First-principles data

| Formula | Functional | Volume [A^3/atom] | measured |
|---|---|---|---|
| fluorite-type SnO2 | SevenNet-0 (machine-learned potential) | 11 | SnO2 (P42/mnm): volume = 11.91 Å³/atom (diffraction) |